{"formula": "Hf3AuN", "sg": "Pm-3m", "xc": "rev-vdW-DF2", "remark": "doubtful: it includes the strain energy of another functional's geometry", "formation energy [eV/atom]": -1.09}
{"formula": "PuIn2", "sg": "Cmmm", "case": "under biaxial strain of +1.5% in the (100) plane", "xc": "HSEsol", "remark": "not the ground state", "calculated band gap [eV]": 0.00}
{"formula": "Ni", "sg": "Fm-3m", "case": "under uniaxial strain of +0.75% in the [111] direction", "lab value": "unstrained Ni (Fm-3m): volume = 10.94 Å³/atom (diffraction)", "xc": "OFR2", "volume [Å³/atom]": 10.4}
{"formula": "Sc2Nb6AsP3", "sg": "Amm2", "xc": "DFT (PBEsol)", "volume [Å³/atom]": 16.4}
{"formula": "NaTaO3", "sg": "Pnma", "case": "at 3 GPa", "lab value": "NaTaO3 (perovskite, Pnma) at ambient pressure: band gap = 4.0 eV (approximate)", "xc": "DFT (PBEsol)", "calculated band gap [eV]": 2.43}
{"formula": "GaB2As2Sb", "sg": "Imm2", "xc": "r2SCAN+rVV10", "density of states within about 0.2 eV of the Fermi level [states/eV per atom]": 0.081}
{"formula": "Li2PtH6", "sg": "Fm-3m", "case": "+2% strain along [110], no Poisson relaxation", "xc": "vdW-DF-C09", "energy relative to the unstrained cell [meV/atom]": 0.645, "uniaxial stress, positive in tension [GPa]": 1.313}
{"formula": "C18H10Cl2O2S2", "sg": "P21/c", "lab value": "a = 4.646, b = 15.943, c = 10.191 Å (single crystal, 130 K, single-crystal X-ray diffraction, on the paper's own axes)", "xc": "HSE06+D3", "lattice constant a [Å]": 4.769, "lattice constant b [Å]": 16.00, "lattice constant c [Å]": 10.27, "density [g/cm³]": 1.674, "mean distance to the nearest neighbour [Å]": 1.264, "β of the conventional cell [°]": 95.11}
{"formula": "GaS", "sg": "R-3m", "case": "under uniaxial strain of -1.2% in the [11-20] direction", "xc": "DFT (LDA)", "energy relative to the unstrained cell [meV/atom]": 1.057, "uniaxial stress, positive in tension [GPa]": -1.297, "hole mass (harmonic mean over directions) [m_e]": 0.363}
{"formula": "SrCaAs4O8", "sg": "Cm", "xc": "SCAN+rVV10", "onset of strong absorption (10 per μm) [eV]": 4.044, "reflectance at 589 nm [%]": 12.15, "refractive index at 589 nm": 2.070, "extinction coefficient at 589 nm": 0.000, "refractive index at 193 nm": 2.131, "extinction coefficient at 193 nm": 1.027}
{"formula": "VNi7Ge2", "sg": "I4/mmm", "xc": "AM05", "density of states within about 0.2 eV of the Fermi level [states/eV per atom]": 0.428}
{"formula": "LiAgTlAlS4", "sg": "I-4", "xc": "mBJ", "hole mass (harmonic mean over directions) [m_e]": 2.055}